Calculated properties

According to DFT (PBEsol), the Co-Cu-Al compound CoCu3Al3 in R3m, No. 160 ((0001) plane strained biaxially by +2.4%) has a density of states within about 0.2 eV of the Fermi energy of 0.499 states/eV per atom, a DOS spin polarization near EF of -15.46 %, a max. atomic spin moment ms of 0.598 μ_B, a strain energy per atom of 10.77 meV per atom and an average of the two in-plane principal stresses (tension taken as positive) of 5.522 GPa. According to DFT (PBE), ordered Si0.5Ge0.5 in P3m1, No. 156 has a lowest q = 0 optical phonon frequency ν_opt (minus sign if imaginary) of 61.62 cm⁻¹. According to DFT (PBEsol), fcc elemental tin (+2.4% axial strain along [111] at fixed cross-section) has a density of states within about 0.2 eV of the Fermi energy of 0.539 states/eV per atom, a Fermi velocity averaged over the Fermi surface of 14.72 10⁵ m/s and a uniaxial stress (tension positive) of 1.047 GPa. At the DFT (PBE) level, the Mn-Co compound MnCo3 in P4/mmm, No. 123 shows a magnetization M of 2.0 μB/atom. As measured, Co0.75Mn0.25 (alloy, Fm-3m) has a saturation moment per atom of 0.5 μB (magnetisation). At the DFT (PBE) level, Ti2NaCSb in P4/mmm, No. 123 shows a theoretical energy gap of 0.0 eV. At the revPBE+D3(BJ) level, ordered In0.5Ga0.5AlSe3 in R3, No. 146 shows a theoretical energy gap of 0.0 eV. According to SevenNet-l3i5 (machine-learned potential), Ru2Cu3 in R-3m (remark: without LO-TO splitting) has a maximum zone-center phonon frequency (no LO-TO splitting) of 249 cm⁻¹. At the vdW-DF-cx level, SnSeTe in P63mc, No. 186 shows a density of states within about 0.2 eV of the Fermi energy of 0.627 states/eV per atom. At the DFT (PBE) level, ordered NbW0.5Mo0.5O4 in C2/m, No. 12 shows an atomic volume of 12 Å³/atom. At the DFT (PBEsol) level, O3-lithium chromite (remark: not the ground state) shows a magnetization M of 0.8 μB/atom. According to DFT (r2SCAN), ordered GaP0.5As0.5 in Ima2, No. 46 (remark: doubtful: it includes the strain energy of another functional's geometry) has a ΔHf of -0.5 eV/atom. At the DFT-LDA level, vacancy-ordered double perovskite rubidium chloroplatinate in Fm-3m, No. 225 shows a theoretical energy gap of 1.6 eV. According to rVV10, the tin tungsten sulfide SnWS4 in P-6m2, No. 187 has a ΔHf of -0.4 eV/atom. At the SevenNet-0 (machine-learned potential) level, Bi2O2Se in I4/mmm shows an atomic volume of 19 Å³/atom. When it is measured, the volume is 18.49 Å³/atom (diffraction). At the PBE+D3(BJ) level, W4S7Te in P3m1 (+3% uniaxial strain along [11-20]) shows a strain energy per atom of 10.55 meV per atom and a uniaxial stress (tension positive) of 6.080 GPa. At the DFT (PBE) level, the lead lanthanum tantalum oxide Pb2LaTaO6 in P4/mmm, No. 123 shows an atomic volume of 17 Å³/atom. At the AM05 level, the magnesium tin oxide MgSn5O6 in P4mm, No. 99 (remark: doubtful: it includes the strain energy of another functional's geometry) shows a ΔHf of -1.4 eV/atom. According to DFT (PBEsol), rutile (titanium(IV) oxide) (under +3% shear between [100] and [001]) has an average ε∞ of 7.971 and a zero-frequency electronic refractive index (directional average) of 2.823. In experiments on unstrained TiO2 (rutile, P42/mnm), the electronic permittivity is 7.37 (weighted mean over directions) and the refractive index is 2.903 (at 589 nm, higher of two principal indices). According to SevenNet-l3i5 (machine-learned potential), K3SbO3 in I-43m, No. 217 has a lowest q = 0 optical phonon frequency ν_opt (minus sign if imaginary) of 41.02 cm⁻¹. At the PET-OMAD-S (machine-learned potential) level, β-moly disilicide in P6222, No. 180 ((0001) plane strained biaxially by +2.4%) shows a lowest q = 0 optical phonon frequency ν_opt (minus sign if imaginary) of 178.3 cm⁻¹. At the HSE06@PBE level, ordered W0.5Mo0.5S1.5Se0.5 in P3m1, No. 156 ((0001) plane strained biaxially by +1.2%) shows a theoretical energy gap of 1.3 eV. At the DFT-LDA level, cubic SrTiO3 in Pm-3m shows a density of 5.291 g/cm³, a mean nearest-neighbour (NN) spacing of 2.091 angstrom, a lattice parameter along the a axis of 3.862 angstrom and an average nearest-neighbor distance at the 12-coordinate Sr site of 2.731 angstrom. As measured, SrTiO3 (Pm-3m) has a density of 5.12 g/cm³ (293 K) and a = 3.905 Å (perovskite, 298 K, cubic or pseudocubic cell). According to SCAN, the strontium titanium iron oxide Sr2TiFeO6 in Fm-3m, No. 225 (uniaxial strain ∥ [110]: +1.5%) (remark: doubtful: the run may have ended in a false, metastable or unconverged electronic or spin state) has a magnetization M of 0.2 μB/atom. At the HSEsol level, ZnSbS in Pnma, No. 62 shows a theoretical energy gap of 0.0 eV.